{"compound": "Br2 Cr1", "space_group": "P4_2/mnm", "method": "HISS", "largest atomic spin magnetic moment [Bohr magnetons]": 3.592}
{"compound": "Cu2 Ge3 O8", "space_group": "C2/m", "method": "HISS", "remark": "not the ground state", "largest atomic spin magnetic moment [Bohr magnetons]": 0.817}
{"compound": "F6 In1 V1 Zn1", "space_group": "P312", "method": "PBEsol+U", "largest atomic spin magnetic moment [Bohr magnetons]": 1.933}
{"compound": "Ba2 Cu1 O7 Si2", "space_group": "C2/c", "method": "PBEsol+U", "largest atomic spin magnetic moment [Bohr magnetons]": 0.685}
{"compound": "O14 P4 Sr1 V2", "space_group": "P-1", "method": "TASK", "largest atomic spin magnetic moment [Bohr magnetons]": 1.986}
{"compound": "Cs3 H5 Mn1", "space_group": "I4/mcm", "method": "r2SCAN+rVV10", "largest atomic spin magnetic moment [Bohr magnetons]": 3.684}
{"compound": "Co1 Fe1 Sb2 Ti2", "space_group": "R3m", "system": "(11-20) face, t_film = 6.2 Å", "method": "DFT (r2SCAN)", "remark": "doubtful", "largest atomic spin magnetic moment [Bohr magnetons]": 2.740}
{"compound": "Co1 Mn2 O6", "system": "substitutional Fe on the Mn site in a sheet, doped with 25% iron", "method": "DFT (PBEsol)", "remark": "not the ground state", "largest atomic spin magnetic moment [Bohr magnetons]": 2.490}
{"compound": "Fe1 K1 Mo2 O8", "space_group": "P-3m1", "method": "PBEsol+U", "largest atomic spin magnetic moment [Bohr magnetons]": 4.410}
{"compound": "CaCuF5", "space_group": "C2/c", "method": "WC", "remark": "not the ground state; doubtful: the moment doesn't fit the electron count, so bands are partly filled on this k-mesh", "largest atomic spin magnetic moment [Bohr magnetons]": 0.686}
{"compound": "LaFeO3", "space_group": "Imma", "method": "HSE12", "largest atomic spin magnetic moment [Bohr magnetons]": 4.237, "measured": "LaFeO3 (orthorhombic perovskite, Pnma): ordered moment = 4.6 μB (for Fe)"}
{"compound": "Mo1 O4 Zr1", "space_group": "I4_1/amd", "system": "(1 1 0) face, t_film = 7.0 Å", "method": "DFT (r2SCAN)", "remark": "doubtful: two programs disagree under PBEsol", "largest atomic spin magnetic moment [Bohr magnetons]": 1.340}